Calculated properties

crystal	space group	case	functional	remark	result	measured
O1-nickel dioxide	-	[1-100] axis strained uniaxially by +0.8%	HSE06+D3	-	lattice constant a 2.776 Å; density 4.950 g/cm³; mean distance to the nearest neighbour 1.847 Å; shortest distance from Ni to its first shell of neighbours 1.847 Å; longest distance from Ni to its first shell of neighbours 1.852 Å; mean transverse strain -0.174 %	-
LiSnNO	R3m	-	SevenNet-l3i5 (machine-learned potential)	-	bulk modulus 73 GPa	-
indium monoxide	I4/mmm, No. 139	-	GGA-PBEsol	-	volume 18 Å³/atom	-
CsK3AuCl3	Pm-3m, No. 221	-3% (111) biaxial strain	SCAN+rVV10	-	volume 34 Å³/atom	-
La2PtAu	R-3m	-	PET-OMat-S (machine-learned potential)	-	shear modulus (Hill average) 18.66 GPa; Young's modulus (Hill average) 50.76 GPa; elastic constant C11 83.30 GPa; elastic constant C12 46.18 GPa; elastic constant C13 51.63 GPa; elastic constant C33 78.87 GPa	-
Mg3ZnO4	Imm2	-	PET-OMat-S (machine-learned potential)	-	mean lattice thermal conductivity at 300 K 19.95 W/(m K); mean lattice thermal conductivity at 300 K with a single isotope of each element 20.57 W/(m K)	-
BaCd2Sb2	Fmmm, No. 69	-	optB88-vdW	-	volume 31 Å³/atom	-
AuInBi	P63mc	-	r²SCAN	-	lowest optical phonon at the zone centre (negative if imaginary) 21.68 cm⁻¹	-
InPO2S2	P1, No. 1	-	MS2	-	hole mass (harmonic mean over directions) 1.393 m_e	-
Ca2BiBr	R-3m	+2% uniaxial strain along [0001]	GGA-PBEsol	-	calculated smallest direct gap 0.476 eV	-
AlSiP	R3m, No. 160	-	PBEsol on HSE06 bands + spin-orbit coupling	-	hole mobility at 300 K (along c) 78.34 cm²/(V s); hole mobility at 300 K (in the strained plane, on average) 165.8 cm²/(V s); hole mobility at 300 K (normal to the strained plane) 253.3 cm²/(V s)	-
TaCu	Cmcm, No. 63	-	MACE-MPA-0 (machine-learned potential)	-	volume 15 Å³/atom	-
LaTiPt2Al	I-4m2, No. 119	-	r²SCAN	-	density of states within about 0.2 eV of the Fermi level 0.979 states/eV per atom; Drude plasma energy (mean over directions) 3.004 eV; Drude plasma energy (in the basal plane) 3.497 eV; Drude plasma energy (along c) 1.617 eV; resistivity times mean free path, ρλ (mean over directions) 16.90 10⁻¹⁶ Ω m²; resistivity times mean free path, ρλ (in the basal plane) 12.72 10⁻¹⁶ Ω m²	-
Mg5OSe4	I-4m2, No. 119	-	HSE06	-	lowest optical phonon at the zone centre (negative if imaginary) 50.31 cm⁻¹	-
GaAl3InBAs6	Cm, No. 8	-	GAM	-	volume 23 Å³/atom	-
3R-MoS2	R3m	+3.6% shear strain between [1-100] and [0001]	rVV10	without LO-TO splitting	highest zone-center phonon frequency 441 cm-1	unstrained MoS2 (P63/mmc): highest zone-centre phonon = 470 cm⁻¹ (300 K, infrared reflectivity)